Hg1 Pb1 Se2 (P-4m2) by DFT (PBEsol) => volume per atom 33.7 Å^3/atom
O6 Sc1 Sn2 Ta1 (Amm2) by DFT (PBEsol) => volume per atom 13.6 Å^3/atom
beta-Sn₃N₄ (P6₃/m) by DFT (r2SCAN) => volume per atom 16.6 Å^3/atom
Mo1 S1 Se1 (P6₃mc) by LAK (remark: doubtful: it includes the strain energy of another functional's geometry) => formation energy per atom -0.76 eV/atom
Co1 Fe1 (P-6m2), -1.5% biaxial strain in the (0001) plane, other dimensions held by DFT (r2SCAN) => DOS within ~0.2 eV of EF 0.955 states/eV per atom, average Fermi velocity 3.339 10⁵ m/s, spin polarization P close to the Fermi level -73.46 %, largest atomic spin magnetic moment 2.756 μ_B, E_strain 8.891 meV/atom, average of the two in-plane principal stresses (tension taken as positive) -8.337 GPa; vs experimental value: unstrained Fe0.5Co0.5 (B2, Pm-3m): ordered moment = 3 μB (for Fe, ordered alloy, approximate value, polarised neutron diffraction)
KFeP3O9 (R3) by PBE+U => largest atomic spin magnetic moment 3.770 μ_B
Sb10 Te3 (R-3m) by DFT (PBEsol) => cell parameter a 4.316 Å, c 73.63 Å, crystal density 6.712 g/cc, average nearest-neighbor distance 2.971 Å, shortest center-to-vertex distance in the Te coordination polyhedron 3.013 Å, distance from tellurium to the furthest atom in its first coordination sphere 3.394 Å; vs experimental value: a = 4.289, c = 75.51 Å (293 K, diffraction)
Ga2Al3P3As2 (R3m), +1.5% uniaxial strain along [0001] by DFT (PBE) => volume per atom 22.1 Å^3/atom
Fe1 Mn1 Ni2 (Pmm2), -1.2% uniaxial strain along [100] by SCAN (remark: doubtful: the result may owe much to the strain of another method's geometry) => DOS within ~0.4 eV of EF 0.686 states/eV per atom, spin polarization P close to the Fermi level -28.82 %, largest atomic spin magnetic moment 3.417 μ_B
Se3 W1 (P4/ncc), -2% biaxial strain in the (001) plane by PBE+D3(BJ) => volume per atom 27.6 Å^3/atom
CdHgS2 (P3m1), +2% uniaxial strain along [0001] by DFT-LDA => theoretical Eg 0.00 eV
ordered CdS₀.₅Te₀.₅ (P3m1) by DFT (r2SCAN) => theoretical direct band gap 0.473 eV
HfLi (P-6m2) by DFT (PBE) (remark: without LO-TO splitting) => maximum zone-center phonon frequency (no LO-TO splitting) 321 cm⁻¹
R8 Si (R-3), +2% biaxial strain in the (0001) plane by DFT (PBE) (remark: without LO-TO splitting) => maximum zone-center phonon frequency (no LO-TO splitting) 446 cm⁻¹; vs experimental value: unstrained Si (Fd-3m): highest zone-centre phonon = 520 cm⁻¹ (Raman scattering)
In1 N8 Sc1 Y6 (R-3m) by DFT-LDA => theoretical direct band gap 0.735 eV
Al2 Ge3 Li2 O12 Si1 (P1) by rigid-ion Morse (force field) => volume per atom 10.6 Å^3/atom
Cu1 I3 Li2 (P-3m1) by DFT (PBE) => CBM effective mass 0.47 mₑ
O4 S1 Zn1 (F-43m) by r²SCAN+rVV10 => theoretical direct band gap 5.238 eV
NbTi3Si2Ge2 (Pmmm) by DFT (r2SCAN) => DOS within ~0.2 eV of EF 0.543 states/eV per atom
ordered LiCl₀.₈Br₀.₂ (I4/mmm), at 12 GPa by PET-OMAD-S (machine-learned potential) => wavenumber of the lowest-lying optical phonon at the Brillouin zone centre (negative if imaginary) 60.22 cm⁻¹
Al2 As2 B1 P1 (Imm2) by DFT (PBE) => wavenumber of the lowest-lying optical phonon at the Brillouin zone centre (negative if imaginary) 89.40 cm⁻¹
SnPbGe2 (P-4m2), -3% uniaxial strain along [001] by DFT (PBEsol) (remark: doubtful: the k-mesh, or the interpolation on it, may be too coarse) => DOS at EF 0.114 states/eV per atom
Co3 Fe5 (Im-3m), +0.8% biaxial strain in the (001) plane by DFT (PBEsol) => crystal density 8.540 g/cc, average nearest-neighbor distance 2.433 Å, shortest center-to-vertex distance in the Fe coordination polyhedron 2.433 Å, distance from iron to the furthest atom in its first coordination sphere 2.433 Å, perpendicular strain ε⊥ along the (001) normal -0.841 %
HgCd2SeTe2 (P3m1) by hybrid DFT (HSE06) => theoretical Eg 0.25 eV
Fe2 P1 (Fm-3m), on the lattice of Ir2P by DFT (r2SCAN) => DOS within ~0.2 eV of EF 0.927 states/eV per atom, average Fermi velocity 3.732 10⁵ m/s, spin polarization P close to the Fermi level -55.89 %, largest atomic spin magnetic moment 2.994 μ_B; vs experimental value: unstrained Fe2 P1 (P-62m): ordered moment = 2.2 μB (for Fe, the largest, at the site with five P neighbours, by neutron diffraction)
cubic ZrO₂ by DFT (PBE) => wavenumber of the lowest-lying optical phonon at the Brillouin zone centre (negative if imaginary) 219.7 cm⁻¹
Ir2 Pd1 (I4/mmm), +1.6% biaxial strain in the (001) plane, other dimensions held by DFT (PBEsol) => wavenumber of the lowest-lying optical phonon at the Brillouin zone centre (negative if imaginary) 119.1 cm⁻¹
Co2 Ge6 Mn3 Ni1 (Cmmm) by DFT (PBEsol) => volume per atom 13.9 Å^3/atom
C2 Hf1 Si1 (P3m1), -1.5% biaxial strain in the (0001) plane by DFT (PBE) (remark: doubtful) => E_strain 6.566 meV/atom
Hf2 S3 Se3 Sn1, 2D form, +1.5% biaxial strain in its plane by DFT (PBE) => hole effective mass (harmonic mean over directions) 0.252 mₑ, E_strain 4.433 meV/atom, mean in-plane 2D stress (positive = tensile) 1.169 N/m
Cr1 Gd1 Ge3 (P6₃/mmc) by PET-OMat-S (machine-learned potential) => C44 40.05 GPa, Poisson's ratio (Voigt–Reuss–Hill average) 0.304, aggregate compressional wave velocity VP 4.544 km s⁻¹, polycrystalline transverse sound velocity 2.411 km s⁻¹, Debye temperature from elastic constants 303.3 K
Nb1 O4 Sc1 (Cmmm), on the lattice of GaNbO4 by MACE-MPA-0 (machine-learned potential) (remark: without LO-TO splitting) => maximum zone-center phonon frequency (no LO-TO splitting) 840 cm⁻¹